{"formula": "CsNaAsH", "sg": "P3m1", "xc": "GGA-PBEsol", "bulk modulus [GPa]": 15}
{"formula": "rock salt BaTe", "case": "under biaxial strain of +3% in the (110) plane", "xc": "HSE06@PBE", "calculated band gap [eV]": 2.12}
{"formula": "SrGa4S7", "sg": "C2/c", "xc": "r²SCAN", "energy of formation [eV per atom]": -1.12}
{"formula": "Hg4Zn3Se2Te5", "sg": "R3m", "case": "under biaxial strain of +0.8% in the (11-20) plane", "xc": "HSE", "energy relative to the unstrained cell [meV/atom]": 1.045, "mean in-plane stress, positive in tension [GPa]": 0.675}
{"formula": "Cs4Br3I", "sg": "Cmmm", "xc": "PET-MAD-S 1.6 (machine-learned potential)", "shear modulus (Hill average) [GPa]": 5.21, "Young's modulus (Hill average) [GPa]": 13.31, "Poisson's ratio (Hill average)": 0.278, "longitudinal speed of sound in a polycrystal [km/s]": 2.158, "transverse speed of sound in a polycrystal [km/s]": 1.197, "elastic Debye temperature [K]": 106.8}
{"formula": "Mg3Hg3S4Se2", "sg": "P3m1", "xc": "r²SCAN", "remark": "without LO-TO splitting", "top optical phonon [cm⁻¹]": 378}
{"formula": "Ca2IrH5", "sg": "I4mm", "case": "constrained to the Sr2IrH5 lattice", "xc": "N12-SX", "calculated smallest direct gap [eV]": 1.645}
{"formula": "VSn", "sg": "I4/mmm", "xc": "WC", "remark": "doubtful: it includes the strain energy of another functional's geometry", "energy relative to the P6/mmm structure [meV/atom]": 19.38}
{"formula": "Ga4Al3P7", "sg": "R3m", "xc": "HISS", "calculated band gap [eV]": 2.37}
{"formula": "Ta2Nb2CN", "sg": "Pm", "case": "constrained to the Ta2V2CN lattice", "xc": "HSE", "calculated band gap [eV]": 0.00}
{"formula": "VMoGe4", "sg": "Cmmm", "xc": "GGA-PBEsol", "lowest optical phonon at the zone centre (negative if imaginary) [cm⁻¹]": 131.4, "electron-phonon coupling constant λ": 0.202, "electrons' mean free path at 300 K [nm]": 9.321}
{"formula": "Hg3Se2Te", "sg": "C222", "xc": "Stillinger-Weber (force field)", "bulk modulus [GPa]": 48}
{"formula": "InAlN2", "sg": "P3m1", "case": "2 GPa", "xc": "GGA-PBEsol", "remark": "without LO-TO splitting", "top optical phonon [cm⁻¹]": 719}
{"formula": "BaPtF6", "sg": "R-3m", "xc": "AM05", "remark": "without LO-TO splitting", "top optical phonon [cm⁻¹]": 594}
{"formula": "Tl3SO4F", "sg": "P-43m", "xc": "SevenNet-l3i5 (machine-learned potential)", "shear modulus (Hill average) [GPa]": 8.60, "Young's modulus (Hill average) [GPa]": 23.42, "elastic constant C11 [GPa]": 38.17, "elastic constant C12 [GPa]": 23.06, "elastic constant C44 [GPa]": 9.38, "Poisson's ratio (Hill average)": 0.361}
{"formula": "Pd3In2S2", "sg": "R-3m", "xc": "r2SCAN+D3(BJ)", "density of states within about 0.2 eV of the Fermi level [states/eV per atom]": 0.406}
{"formula": "Ti2V3Cr", "sg": "R-3m", "xc": "r²SCAN", "lowest optical phonon at the zone centre (negative if imaginary) [cm⁻¹]": 145.6}
{"formula": "RuNi8", "sg": "I4/mmm", "xc": "GGA-PBEsol", "density of states within about 0.2 eV of the Fermi level [states/eV per atom]": 1.423, "spin polarisation near the Fermi level [%]": -35.02, "shear modulus (Hill average) [GPa]": 109.5, "Young's modulus (Hill average) [GPa]": 284.3, "elastic constant C11 [GPa]": 412.1, "elastic constant C12 [GPa]": 105.6}
{"formula": "GeSi2", "sg": "P-3m1", "xc": "GFN1-xTB (tight binding)", "volume [Å³ per atom]": 22.8}
{"formula": "Ba2Ca2Sb2O", "sg": "I4/mmm", "xc": "HSE", "calculated smallest direct gap [eV]": 1.016}
{"formula": "CsBe4P3", "sg": "P4/mmm", "xc": "HSE", "volume [Å³ per atom]": 17.0}
{"formula": "AlNbO4", "sg": "Cmmm", "xc": "SCAN", "energy of formation [eV per atom]": -3.12}
{"formula": "TiRu7", "sg": "Cmm2", "xc": "GGA-PBEsol", "remark": "without LO-TO splitting", "top optical phonon [cm⁻¹]": 273}
{"formula": "Ni2CuSn", "sg": "I4/mmm", "xc": "SCAN+rVV10", "calculated band gap [eV]": 0.00}
{"formula": "BiCuSeO", "sg": "P4/nmm", "case": "at 3 GPa", "xc": "GGA-PBEsol", "change in volume [%]": -3.140}
{"formula": "La4Ga2Sn3Ge3", "sg": "C2", "xc": "GGA-PBEsol", "density of states within about 0.4 eV of the Fermi level [states/eV per atom]": 0.474}
{"formula": "wurtzite ZnTe", "xc": "r²SCAN", "volume [Å³ per atom]": 28.6, "expt.": "volume 27.59 Å³/atom (diffraction)"}
{"formula": "Sr2LiSi", "sg": "Amm2", "xc": "PBEsol+SOC", "calculated band gap [eV]": 0.00}
{"formula": "Sc2Te3", "sg": "P-3m1", "xc": "r2SCAN+D3(BJ)", "density [g/cm³]": 5.154, "mean distance to the nearest neighbour [Å]": 2.874, "lattice constant a [Å]": 4.125, "lattice constant c [Å]": 10.34, "mean distance from the Te site to its first shell of neighbours [Å]": 2.939, "expt.": "Sc2Te3 (Sc2Te3 type, rhombohedral, R-3m): density 5.26 g/cm³ (298 K)"}
{"formula": "CuSnBi", "sg": "F-43m", "case": "3 GPa", "xc": "GGA-PBEsol", "volume [Å³ per atom]": 22.8}
{"formula": "Ca2HfSnO6", "sg": "C2/m", "case": "constrained to the Sr2HfSnO6 lattice", "xc": "PBEsol0", "calculated smallest direct gap [eV]": 6.060}
{"formula": "ZrTiMo2S8", "sg": "Cm", "xc": "LDA", "remark": "doubtful: it includes the strain energy of another functional's geometry", "energy of mixing from TiMoS4 and ZrMoS4 in the Pm structure [meV/atom]": 6.144}